First-principles data

formula  space group  system  method  volume [Å^3/atom]  measured
spinel Si3N4  -  -  PBEsol  8.3  Si3N4 (P63/m): volume 10.39 Å³/atom (200 K, diffraction)
ReMoO6  P4/mmm  -  PBEsol  13.4  -
A15 GaMo3  -  -1% biaxial strain in the (001) plane  PBE  15.1  unstrained GaMo3 (Pm-3n): volume 15.05 Å³/atom (45 K, diffraction)
monoclinic In3AlSc2Y2N8  P2, No. 3  -  PBE  12.6  -
L12 Pt3Sn  Pm-3m  -  r²SCAN  16.4  volume 16.00 Å³/atom (diffraction)
orthorhombic PbAg2GeTe4  Ama2, No. 40  -  PBEsol  29.8  -
cubic PbCsBr3  Pm-3m, No. 221  -0.8% uniaxial strain along [111]  PBE  43.3  unstrained PbCsBr3 (Pm-3m): volume 40.45 Å³/atom (diffraction)
tetragonal InBSb2  P-4m2, No. 115  +1.5% uniaxial strain along [001]  r²SCAN  26.1  -
hexagonal lanthanum potassium oxide (LaKO2)  P6_3/mmc, No. 194  at 0.5 GPa  SevenNet-0 (machine-learned potential)  22.2  LaKO2 (R-3m) at ambient pressure: volume 18.49 Å³/atom (diffraction)
tetragonal Ga5P4As  I-4, No. 82  -  r²SCAN  20.7  -
2H-AgInO2  P63/mmc  -2% biaxial strain in the (0001) plane  LDA  13.9  unstrained AgInO2 (R-3m): volume 14.63 Å³/atom (diffraction)
monoclinic titanium palladium nickel silicide (Ti2PdNiSi4)  Pm, No. 6  +3.6% uniaxial strain along [001]  PBEsol  14.0  -
tetragonal ZrHfSi2O8  I-4m2, No. 119  +1% biaxial strain in the (110) plane  PBEsol  10.9  -
matlockite-type CaHBr  -  -1% biaxial strain in the (001) plane  PBE+D3(BJ)  18.9  unstrained CaHBr (P4/nmm): volume 19.62 Å³/atom (diffraction)
AlIn3PSb3  R3m  -  LDA  29.9  -
tetragonal Pb-Sn compound PbSn  I-4m2, No. 119  at 2 GPa  PBE  29.6  -
rhombohedral titanium molybdenum nitride (TiMoN2)  R-3m, No. 166  -  PBEsol  9.6  -
SiGe  P3m1  -  LDA  20.9  -
Cr3Ge  Pm-3n  -1% uniaxial strain along [110]  r²SCAN  11.7  -
trigonal Zn2MgS2Se  P3m1, No. 156  +3% biaxial strain in the (0001) plane  PET-OMAD-S+D3(BJ) (machine-learned potential)  21.5  -
tetragonal gallium aluminum nitride (GaAlN2)  P4/mmm, No. 123  -  MACE-MPA-0 (machine-learned potential)  9.1  -
orthorhombic magnesium aluminum oxide (MgAl2O4)  Imma, No. 74  -1.2% biaxial strain in the (010) plane  rigid-ion Morse (force field)  9.0  unstrained MgAl2O4 (Fd-3m): volume 9.42 Å³/atom (diffraction)
B11 AgTi  -  -1.5% uniaxial strain along [100]  PET-MAD-S 1.6 (machine-learned potential)  17.2  unstrained AgTi (P4/mmm): volume 17.17 Å³/atom (diffraction)
Sn3SiO8  R-3  +1.5% biaxial strain in the (10-10) plane  PET-OMat-S (machine-learned potential)  10.6  -
hexagonal K3Cl2I  P-6m2, No. 187  at 2 GPa  LDA  29.4  -
monoclinic Ga5InP3As3  Pm, No. 6  +2% uniaxial strain along [001]  GFN1-xTB (tight binding)  23.6  -
rhombohedral bismuth manganese oxide (BiMnO3)  R3m, No. 160  -  rev-vdW-DF2  12.5  -
trigonal zirconium tungsten carbide (ZrWC)  P3m1, No. 156  -  r²SCAN  14.4  -
GeBi2Se2Te2  R3m  -  PBE+rVV10L  29.9  -
antifluorite Li2Te  -  -  r²SCAN  22.9  volume 22.93 Å³/atom (diffraction)
tetragonal lead aluminum niobium oxide (Pb2AlNbO6)  P4/mmm, No. 123  -  PBE  12.5  -
hexagonal nickel bismuth antimonide (Ni2BiSb)  P-6m2, No. 187  -  PBE  18.8  -